Simulation summary

Co2NiSi6 (cobalt nickel silicide) in P-3m1, +1.2% biaxial strain in the (11-20) plane
functional: LDA
density of states within about 0.2 eV of the Fermi level: 0.249 states/eV per atom

K2PdF4 (potassium palladium fluoride) in I4/mmm, -1% biaxial strain in the (001) plane
functional: PBE
density of states within about 0.2 eV of the Fermi level: 0.251 states/eV per atom
energy relative to the unstrained cell: 1.168 meV/atom
mean in-plane stress, positive in tension: -0.736 GPa

fluorite-type PtAl2
functional: PBEsol
density of states within about 0.2 eV of the Fermi level: 0.392 states/eV per atom
mean Fermi velocity: 10.04 10⁵ m/s
shear modulus (Hill average): 41.21 GPa
Young's modulus (Hill average): 112.5 GPa
elastic constant C11: 184.6 GPa
elastic constant C12: 115.2 GPa

YNbSe4 (yttrium niobium selenide) in P-6m2, on the lattice of ScNbSe4
functional: optB88-vdW
density of states within about 0.2 eV of the Fermi level: 1.111 states/eV per atom

ZrCl3 (zirconium chloride) in P6_3/mcm, -1.2% biaxial strain in the (10-10) plane
functional: LDA
remark: doubtful: the average over energy may be far from the value at the Fermi level itself, and can even change the other way
density of states within about 0.2 eV of the Fermi level: 0.358 states/eV per atom

intermetallic TaVW2 in P2/m
functional: PBEsol
density of states within about 0.2 eV of the Fermi level: 0.825 states/eV per atom

CoGe (cobalt germanide) in R-3m, +0.5% biaxial strain in the (11-20) plane
functional: PBE
density of states within about 0.2 eV of the Fermi level: 0.816 states/eV per atom
mean Fermi velocity: 3.516 10⁵ m/s
spin polarisation near the Fermi level: -23.12 %
largest spin moment on one atom: 0.313 μB

VSe2 (vanadium selenide), freestanding sheet
functional: r2SCAN
remark: doubtful
density of states within about 0.2 eV of the Fermi level: 0.426 states/eV per atom
spin polarisation near the Fermi level: 81.98 %
largest spin moment on one atom: 1.344 μB

MAX-phase Ti2CGe, +3% uniaxial strain along [0001], other dimensions held
functional: PBEsol
remark: doubtful
density of states within about 0.2 eV of the Fermi level: 0.403 states/eV per atom

HfSiTe in P4/nmm, -1.5% uniaxial strain along [110]
functional: PBE+D3(BJ)
density of states within about 0.2 eV of the Fermi level: 0.193 states/eV per atom
energy relative to the unstrained cell: 2.801 meV/atom
uniaxial stress, positive in tension: -2.894 GPa

FeTe (iron telluride) in Fm-3m
functional: rSCAN
remark: not the ground state
density of states within about 0.2 eV of the Fermi level: 1.925 states/eV per atom
mean Fermi velocity: 2.146 10⁵ m/s
spin polarisation near the Fermi level: -79.90 %
largest spin moment on one atom: 2.995 μB
experiment: FeTe (P4/nmm): ordered moment 2.3 μB (for Fe, approximate)

intermetallic Mo2Al3 in I4/mmm, on the lattice of Ru2Al3
functional: PBE
density of states within about 0.2 eV of the Fermi level: 0.759 states/eV per atom
Drude plasma energy (mean over directions): 5.426 eV
Drude plasma energy (in the basal plane): 6.041 eV
Drude plasma energy (along c): 3.918 eV
resistivity times mean free path, ρλ (mean over directions): 7.779 10⁻¹⁶ Ω m²
resistivity times mean free path, ρλ (in the basal plane): 6.356 10⁻¹⁶ Ω m²

IrRhAl in P3m1
functional: LAK
density of states within about 0.2 eV of the Fermi level: 0.752 states/eV per atom
mean Fermi velocity: 3.894 10⁵ m/s

In3NSb2 in Immm
functional: PBE+D2
density of states within about 0.2 eV of the Fermi level: 0.336 states/eV per atom

Au2In3Sb (gold indium antimonide) in R3m, -0.75% biaxial strain in the (0001) plane
functional: PBE
density of states within about 0.2 eV of the Fermi level: 0.403 states/eV per atom
mean in-plane stress, positive in tension: -0.436 GPa

Ge2Si3C3Sn2 in R3m
functional: BLYP
remark: doubtful: the k-mesh, or the interpolation on it, may be too coarse
density of states within about 0.2 eV of the Fermi level: 0.078 states/eV per atom

NdFeSi (neodymium iron silicide) in P4/nmm, -3% biaxial strain in the (001) plane
functional: PBE
density of states within about 0.2 eV of the Fermi level: 1.861 states/eV per atom
spin polarisation near the Fermi level: 55.81 %
largest spin moment on one atom: 3.057 μB
energy relative to the unstrained cell: 21.86 meV/atom
mean in-plane stress, positive in tension: -5.637 GPa

LaAg in Pm-3m
functional: PBE
density of states within about 0.2 eV of the Fermi level: 1.063 states/eV per atom
mean Fermi velocity: 4.538 10⁵ m/s

Au in Fm-3m, at 6 GPa
functional: PW91
density of states within about 0.2 eV of the Fermi level: 0.285 states/eV per atom
mean Fermi velocity: 13.46 10⁵ m/s

HfTaC2 (hafnium tantalum carbide) in P4/mmm, on the lattice of TiTaC2
functional: PBE
density of states within about 0.2 eV of the Fermi level: 0.253 states/eV per atom
mean Fermi velocity: 8.184 10⁵ m/s
shear modulus (Hill average): 264.5 GPa
Young's modulus (Hill average): 653.1 GPa
elastic constant C11: 735.5 GPa
elastic constant C12: 326.5 GPa
experiment: unstrained HfTaC2 (alloy, Fm-3m): Young's modulus 523.8 GPa

omega-phase Zr
functional: r2SCAN
density of states within about 0.2 eV of the Fermi level: 0.866 states/eV per atom
mean Fermi velocity: 3.505 10⁵ m/s

rock-salt TiN in Fm-3m
functional: PBE
density of states within about 0.2 eV of the Fermi level: 0.427 states/eV per atom
mean Fermi velocity: 6.993 10⁵ m/s

Y3TiO6 in P-62m
functional: WC
density of states within about 0.2 eV of the Fermi level: 0.462 states/eV per atom
spin polarisation near the Fermi level: 71.42 %
largest spin moment on one atom: 0.498 μB

ordered Zr0.5Ti0.5Se2 in P2/m, -2.4% biaxial strain in the (100) plane
functional: r2SCAN+D3(BJ)
remark: doubtful
density of states within about 0.2 eV of the Fermi level: 0.126 states/eV per atom